With r2SCAN meta-GGA, we obtain for Na<sub>2</sub>CdSnSe<sub>4</sub> in I-4 a lowest optical phonon at the zone centre (negative if imaginary) of 46.03 cm⁻¹, a mean electronic relative permittivity of 4.807 and a long-wavelength refractive index (mean over directions) of 2.192.
With WC, we obtain for AuBiS2 in R-3m (-0.75% biaxial strain in the (0001) plane) a lowest optical phonon at the zone centre (negative if imaginary) of 42.15 cm⁻¹.
With CHGNet 0.3.0 (machine-learned potential), we obtain for rhombohedral Na3MnH6 in R-3, rhombohedral (biaxial ε∥ = -2.4%, (11-20) plane) a lowest optical phonon at the zone centre (negative if imaginary) of 77.60 cm⁻¹.
Calculations on 1T-tin diselenide (under uniaxial strain of -1% in the [0001] direction) with rev-vdW-DF2 yield a lowest optical phonon at the zone centre (negative if imaginary) of 121.5 cm⁻¹, a mean lattice thermal conductivity at 300 K of 4.727 W/(m K), a lattice thermal conductivity across the c axis at 300 K of 6.457 W/(m K), a lattice thermal conductivity along the c axis at 300 K of 1.268 W/(m K) and a mean lattice thermal conductivity at 300 K with a single isotope of each element of 4.797 W/(m K). As measured, unstrained SnSe2 (P-3m1) has a thermal conductivity of 6.9 W/(m K) (single crystal, in the basal plane, 300 K, laser flash) and a thermal conductivity of 0.9 W/(m K) (single crystal, along c, 300 K, laser flash).
Calculations on Cs<sub>2</sub>Pd<sub>2</sub>PtSe<sub>4</sub> in Fmmm (under biaxial strain of -0.75% in the (010) plane) with DFT (PBEsol) yield a lowest optical phonon at the zone centre (negative if imaginary) of 44.06 cm⁻¹.
Calculations on In<sub>3</sub>AlN<sub>3</sub>Sb in P3m1 (at the lattice parameters of In<sub>3</sub>AlN<sub>3</sub>As) with DFT (PBEsol) yield a lowest optical phonon at the zone centre (negative if imaginary) of 30.44 cm⁻¹.
With DFT (PBEsol), we obtain for SrIr<sub>2</sub>O<sub>6</sub> in P-31m ([11-20]–[1-100] shear strain: +3.6%) a lowest optical phonon at the zone centre (negative if imaginary) of 107.9 cm⁻¹.
With r2SCAN meta-GGA, we obtain for Ru5Ni in P-6m2 (+1.2% uniaxial strain along [1-100]) a lowest optical phonon at the zone centre (negative if imaginary) of 81.31 cm⁻¹.
With r2SCAN meta-GGA, we obtain for Cu<sub>3</sub>Sn in I4/mmm a lowest optical phonon at the zone centre (negative if imaginary) of 101.6 cm⁻¹, a resistivity from phonons at 300 K (in the basal plane) of 5.473 μΩ cm, a resistivity from phonons at 300 K (along c) of 6.318 μΩ cm, an electron-phonon coupling constant λ of 0.276 and an electrons' mean free path at 300 K of 17.96 nm. In the lab, Cu3Sn (Cmcm) shows a resistivity of 8.93 μΩ cm (polycrystal, 295 K, van der Pauw). In the lab, Cu3Sn (phase not stated) shows a resistivity of 8.93 μΩ cm (298 K).
Calculations on Ga<sub>2</sub>BiAsO<sub>8</sub> in Cmmm (at the lattice parameters of Ga<sub>2</sub>BiSbO<sub>8</sub>) with SevenNet-0 (machine-learned potential) yield a lowest optical phonon at the zone centre (negative if imaginary) of 92.97 cm⁻¹.
Calculations on RuO4 in I-42m (at 3 GPa) with PET-MAD-S 1.6+D3(BJ) (machine-learned potential) yield a lowest optical phonon at the zone centre (negative if imaginary) of 125.7 cm⁻¹.
Calculations on HfSi<sub>2</sub> (hafnium disilicide) in P6<sub>2</sub>22 with DFT (PBEsol) yield a lowest optical phonon at the zone centre (negative if imaginary) of 99.61 cm⁻¹.